DFT results

Compound; Space group; Case; Theory; Remark; Result; measured
tetragonal AgPdCaSi2(100) surface; I-4m2; 6.3 Å thick film; r²SCAN+D3(BJ); -; workfunction 4.16 eV; -
orthorhombic In3Se2(100) surface; Fdd2; 9.1 Å thick film; HSE06 hybrid DFT; doubtful: it includes the strain energy of another functional's geometry; specific surface energy 0.22 J m-2; -
tetragonal TiPbO3; -; substitutional ruthenium on the titanium site (Ru_Ti), substituted fraction x = 1/8; r2SCAN meta-GGA; -; total spin magnetic moment of the cell 2 μ_B; -
rhombohedral Ga2In5As2Sb5; R3m; neutral antimony-site vacancy (V_Sb) (site 3 of 5), supercell size: 42 atoms; vdW-DF2; -; density of states N(E) averaged over approximately E_F ± 0.4 eV 0.132 states/eV per atom; -
tetragonal SnSe(110) surface; I4/m; 12.1 Å thick film; r2SCAN meta-GGA; -; E_vac − E_VBM 5.40 eV; SnSe (orthorhombic (GeS-type, Pnma)): ionisation energy 4.92 eV ((100) face, XPS secondary cut-off)
tetragonal WCo2Si2(100) surface; I4/mmm; 7.0 Å thick film; DFT-LDA; -; density of states N(E) averaged over approximately E_F ± 0.2 eV 0.902 states/eV per atom; -
orthorhombic PdPtSi(010) surface; Amm2; 14.9 Å thick film; PET-OMAD-S (machine-learned potential); doubtful: the cells may differ in a second way, such as a distortion that only some of them made, so their differences needn't come from the stated change; specific surface energy 2.01 J m-2; -
monoclinic Ni4MoTiSi9; Cm; substitutional copper on the nickel site (Cu_Ni) (site 4 of 4), substituted fraction x = 1/12; r²SCAN+rVV10; -; substitution energy 1.92 eV; -
beta-MoSi2; -; substitutional oxygen on the silicon site (O_Si), substituted fraction x = 1/18; r2SCAN meta-GGA; -; substitution energy 1.25 eV; -
La3GeN; -; (100)-cut slab, thickness t ≈ 10 Å (ordered-cell indices), Gd substitution at the outermost La sites; HSE06 hybrid DFT; -; "density of states N(E) averaged over approximately E_F ± 0.2 eV 0.534 states/eV per atom; spin polarization near the Fermi level 27.54 %; max. atomic spin moment m_s 6.892 μ_B"; -
tetragonal Ni9MgGe2; P4/mmm; neutral nickel-site vacancy (V_Ni) (site 1 of 4), supercell size: 48 atoms, reference: pure elements; DFT (PBEsol); -; energy of formation 1.32 eV; -
CsBr2; I4/mmm; (110) surface, 6.9 Å film; SevenNet-0+D3(BJ) (machine-learned potential); -; specific surface energy 0.11 J m-2; -